Calculated properties

* BaSeI [Immm], on the lattice of BaTeI: r2SCAN (remark: without LO-TO splitting) ω_max(Γ) 280 cm⁻¹
* Zr5TaAu2 [P-4m2]: BEEF-vdW heat of formation -0.24 eV atom⁻¹
* β-BeO, uniaxial ε_[110] = +2%, ε_⊥ = 0: MN15 computed smallest direct gap 10.53 eV, E(ε) − E(0) 3.054 meV atom⁻¹, tension-positive uniaxial stress 7.242 GPa [experimental value: unstrained BeO (wurtzite, P63mc): band gap = 10.63 eV (77 K, direct)]
* W2Nb2S4Te3Se [Pm]: rVV10 incompressibility 46 GPa
* Al2S2ClBr [Cm]: BLYP+D3 heat of formation -1.68 eV atom⁻¹
* CdZn4STe4 [Imm2]: SG4 directional harmonic mean hole mass ⟨1/m_h*⟩⁻¹ 0.199 m_e
* MgCuInTe2S [Cm]: GW (G0W0@HSE06) computed energy gap 0.82 eV
* Mg4Zn2S4TeSe [Cm]: PBEsol (remark: without LO-TO splitting) ω_max(Γ) 349 cm⁻¹
* CaNi3ZnAl [P2/m], -1% uniaxial strain along [100]: PBEsol V/N 14.5 A^3/atom
* CdZn3Se3Te [Cm], uniaxial [001] strain of +1.5%: HSE06 lowest zone-centre optic mode frequency (negative when imaginary) 35.71 cm⁻¹
* Ga2AlP2Sb [P3m1]: PET-MAD-S 1.6 (machine-learned potential) lowest zone-centre optic mode frequency (negative when imaginary) 56.35 cm⁻¹, directionally averaged lattice thermal conductivity κ_L at 300 K 21.74 W m⁻¹ K⁻¹, κ_L (⊥ c, 300 K) 25.55 W m⁻¹ K⁻¹, c-axis phonon thermal conductivity κ_ph at T = 300 K 14.12 W m⁻¹ K⁻¹, directionally averaged lattice thermal conductivity at 300 K without isotope scattering 22.18 W m⁻¹ K⁻¹
* CsSrTlCl6 [P312]: PBEsol+D3(BJ) (remark: doubtful: it includes the strain energy of another functional's geometry) heat of formation -1.72 eV atom⁻¹
* RbCdIrBr5Cl [P1]: TM E_mix (ref. RbCdIrCl6 and RbCdIrBr6, both P312) -1.113 meV atom⁻¹
* ScInN2 [Cmmm]: r2SCAN (remark: without LO-TO splitting) ω_max(Γ) 562 cm⁻¹
* Sc2O2Se [P-3m1]: PBEsol+SOC directional harmonic mean hole mass ⟨1/m_h*⟩⁻¹ 0.429 m_e
* CsAgHfF6 [P312], shear strain of +4.5% between the [1-100] and [11-20] directions: HSE06 (remark: without LO-TO splitting) ω_max(Γ) 576 cm⁻¹
* CuAu-ordered CuInS2 [P-4m2]: LDA (remark: without LO-TO splitting) ω_max(Γ) 316 cm⁻¹ [experimental value: CuInS2 (I-42d): highest zone-centre phonon = 328 cm⁻¹ (infrared spectroscopy)]
* CdHgS2 [P3m1], +1.2% biaxial strain in the (0001) plane: PBEsol V/N 25.5 A^3/atom
* Hf6NiGe2 [P-62m]: PBEsol V/N 18.5 A^3/atom
* Pb4Zn2S3Se3 [P3m1]: r2SCAN heat of formation -0.58 eV atom⁻¹
* Ta3Se2 [I4/mmm]: rVV10 incompressibility 73 GPa
* AgAuAl2S4 [I-4]: HSE06 heat of formation -0.81 eV atom⁻¹
* chalcopyrite BeSiAs2 [I-42d]: PBEsol (remark: doubtful) average ε_∞ 10.93, directionally averaged long-wavelength refractive index 3.306
* Hg2Zn3S4Se [Imm2]: r2SCAN+rVV10 V/N 22.3 A^3/atom